crystal	space group	case	method	theoretical smallest valence-to-conduction band gap at the same k-point [eV]	observed
cubic Ag2O(111) surface	Pn-3m, no. 224	10.9 Å film	HSEsol	1.473	bulk Ag2O (Pn-3m): band gap = 1.46 eV
BiSbTe3	R3m, no. 160	freestanding sheet, 3 layers	HSE06@PBE	0.557	-
ZnGa2S4	-	slab model of the (101) surface, about 9 Å thick (on the ordered crystal's own axes)	DFT (PBEsol)	2.086	-
Sb2SeTe2	R-3m	-	HSE06 hybrid DFT	0.429	Sb2SeTe2 (alloy, R-3m): band gap = 0.38 eV (4.2 K, infrared transmission)